When ReFe15P64 (C2) is calculated with DFT-r2SCAN, the atomic volume is 14.2 Å3/atom.
When Na2HgF4 (I41/amd) is calculated with r2SCAN+rVV10, the atomic volume is 13.2 Å3/atom.
We ran DFT-r2SCAN on LiAg4In3 (P-1) and found that its atomic volume is 18.9 Å3/atom.
We ran DFT-r2SCAN on YCu (Pm-3m) and found that its atomic volume is 20.8 Å3/atom.
When ThTa2O7 (Imma) is calculated with DFT-r2SCAN, the atomic volume is 13.8 Å3/atom.
When ScVO4 (I41/amd) is measured, the volume is 11.79 Å³/atom (296 K, diffraction). When ScVO4 (Cmcm) is calculated with DFT-r2SCAN, the atomic volume is 13.0 Å3/atom.
We ran r2SCAN+rVV10 on Cu2ZnGeTe2S2 (C2) and found that its atomic volume is 22.2 Å3/atom.
We ran r2SCANh on HgCd5O6 (C2/m) and found that its atomic volume is 13.1 Å3/atom.
We ran r2SCAN+rVV10 on Tb3Se2 (R-3m) and found that its atomic volume is 26.4 Å3/atom.
When VMo3 (Fm-3m) is calculated with DFT-PBEsol, the atomic volume is 14.7 Å3/atom.
We ran HSE06+D3 on FeW7S16 (Cm) (spin polarization neglected) and found that its atomic volume is 16.6 Å3/atom.
As measured, CuGeO3 (Pmma) has a volume of 11.95 Å³/atom (diffraction). When CuGeO3 (P21/c) is calculated with r2SCAN+U+rVV10, the atomic volume is 10.1 Å3/atom.
When RhAuBe2 (Fm-3m) is calculated with DFT-r2SCAN, the atomic volume is 11.4 Å3/atom.
When Sc3Ge4 (Cmcm) is calculated with DFT-r2SCAN, the atomic volume is 19.0 Å3/atom.
We ran DFT-r2SCAN on FeCo2Sn3 (Pmma) and found that its atomic volume is 17.5 Å3/atom.
When ordered Cd0.8Zn0.2Te (I-4) is calculated with r2SCAN+rVV10, the atomic volume is 33.2 Å3/atom.
Experimentally, NaPO3 (P21/c) has a volume of 13.12 Å³/atom (diffraction). We ran DFT-r2SCAN on NaPO3 (sodium metaphosphate) (P-1) and found that its atomic volume is 12.6 Å3/atom.
When Zr7In3N2 (Cmmm) is calculated with DFT-r2SCAN, the atomic volume is 19.1 Å3/atom.
When V12Ga3C8 (P63/mcm) is calculated with DFT-r2SCAN, the atomic volume is 10.8 Å3/atom.
When CeRhAl4Si2 (P4/mmm) is calculated with DFT-r2SCAN, the atomic volume is 17.8 Å3/atom.
When MgHg2Te3 (Cc) is calculated with r2SCAN+rVV10, the atomic volume is 34.2 Å3/atom.
When Tl2HgSnSe4 (I-42m) is calculated with DFT-r2SCAN, the atomic volume is 29.0 Å3/atom.
When LuY7Mo8F48 (R-3) is calculated with r2SCAN+U, the atomic volume is 17.8 Å3/atom.
When Mg4Ga2N (I41/amd) is calculated with DFT-r2SCAN, the atomic volume is 16.1 Å3/atom.